First-principles data

With PET-MAD-S 1.6 (machine-learned potential), we obtain for In3PAsSb (P3m1) an elastic constant C44 of 22.01 GPa, a Poisson's ratio from the Hill-averaged bulk and shear moduli of 0.303, a Vickers hardness (empirical model) of 3.647 GPa, a v_L (polycrystal) of 3.988 km s⁻¹, a S-wave velocity of the polycrystalline material of 2.121 km s⁻¹ and a Debye characteristic temperature from elastic data of 228.4 K.
Calculations on GaIn2SbAs2 (I-4m2) with PET-MAD-S 1.6+D3(BJ) (machine-learned potential) yield an elastic constant C44 of 35.39 GPa, a Poisson's ratio from the Hill-averaged bulk and shear moduli of 0.287, a Vickers hardness (empirical model) of 4.100 GPa, a v_L (polycrystal) of 4.016 km s⁻¹, a S-wave velocity of the polycrystalline material of 2.195 km s⁻¹ and a Debye characteristic temperature from elastic data of 239.9 K.
With PET-OMAD-S (machine-learned potential), we obtain for indium gallium sulfide (InGaS3) (P6_3/mmc) an elastic constant C44 of 38.03 GPa, a Poisson's ratio from the Hill-averaged bulk and shear moduli of 0.352, a v_L (polycrystal) of 4.965 km s⁻¹, a S-wave velocity of the polycrystalline material of 2.372 km s⁻¹ and a Debye characteristic temperature from elastic data of 288.2 K.
With GFN1-xTB (tight binding), we obtain for ordered AlP0.5As0.5 (P3m1) an elastic constant C44 of 28.03 GPa, a Poisson's ratio from the Hill-averaged bulk and shear moduli of 0.295, a Vickers hardness (empirical model) of 4.944 GPa, a v_L (polycrystal) of 6.036 km s⁻¹, a S-wave velocity of the polycrystalline material of 3.254 km s⁻¹ and a Debye characteristic temperature from elastic data of 389.2 K.
Calculations on yttrium gallium aluminum nitride (YGaAl2N4) (P-42m) (with the lattice vectors of ScGaAl2N4) with PET-OMat-S (machine-learned potential) yield an elastic constant C44 of 51.69 GPa, a Poisson's ratio from the Hill-averaged bulk and shear moduli of 0.394, a v_L (polycrystal) of 7.443 km s⁻¹, a S-wave velocity of the polycrystalline material of 3.112 km s⁻¹ and a Debye characteristic temperature from elastic data of 458.9 K.
Calculations on rock-salt ZrN (Fm-3m) with r2SCAN yield an elastic constant C44 of 128.1 GPa. Experiment gives it a C44 of 138 GPa (rock salt).
Calculations on purple plague (AuAl2) (Fm-3m) (with the lattice vectors of AuGa2) with r²SCAN+D3(BJ) yield an elastic constant C44 of 55.97 GPa, a Poisson's ratio from the Hill-averaged bulk and shear moduli of 0.308, a v_L (polycrystal) of 4.611 km s⁻¹, a S-wave velocity of the polycrystalline material of 2.427 km s⁻¹ and a Debye characteristic temperature from elastic data of 304.9 K. Experiment gives unstrained AuAl2 (CaF2 type, Fm-3m) a Debye temperature of 297 K (calorimetric, from 1.4-4.2 K heat capacity, low-temperature calorimetry).
Calculations on rutile stannic oxide (P4_2/mnm) with MACE-MPA-0 (machine-learned potential) yield an elastic constant C44 of 86.03 GPa, a Poisson's ratio from the Hill-averaged bulk and shear moduli of 0.290, a v_L (polycrystal) of 6.558 km s⁻¹, a S-wave velocity of the polycrystalline material of 3.564 km s⁻¹ and a Debye characteristic temperature from elastic data of 509.6 K. Experimentally, SnO2 (P42/mnm) has a C44 of 103.1 GPa (cassiterite (rutile structure), 298 K), a Poisson's ratio of 0.291 (polycrystal, 293 K), a longitudinal speed of sound of 7.02 km/s (rutile), a transverse speed of sound of 3.84 km/s (rutile) and a Debye temperature of 555 K (single crystal, from elastic constants, from ultrasonic elastic constants).